ordered GeS0.25Te0.75 in Pm, no. 6, neutral Ge vacancy (VGe) (next to 1 S and 5 Te), 32-atom supercell, referenced to the pure elements by r²SCAN -> defect formation energy 0.36 eV
Al2Ga4PAs5 in P3m1, no. 156, Ti at the Ga position (TiGa) (site 4 of 4), 1 of 12 replaced by PBE -> total magnetic moment per cell 1 μ_B, maximum local spin moment 0.956 μ_B
ordered W0.6Mo0.4Si2 in C2/m, no. 12 by PET-MAD-S 1.6 (machine-learned potential) -> formation energy per atom -0.37 eV per atom
Ca2N in R-3m, no. 166 by PBEsol -> V/N 23.2 Å3/atom; vs lab value: volume = 24.02 Å³/atom (298 K, diffraction)
L10 NiZn in P4/mmm, (110) surface, 9.6 Å film by PBE -> density of states within about 0.2 eV of the Fermi energy 0.463 states/eV per atom
HfSiSe in P4/nmm, (100) surface, 5.3 Å film by PBEsol -> workfunction 4.72 eV
GeP, 2D sheet by PBE -> formation energy per atom -0.02 eV per atom
Pb2La3Ca3 in R-3m, no. 166, neutral Pb vacancy (VPb) (site 2 of 2), 32-atom supercell, referenced to the pure elements by r2SCAN+SOC (remark: doubtful: it includes the strain energy of another functional's geometry) -> defect formation energy 3.64 eV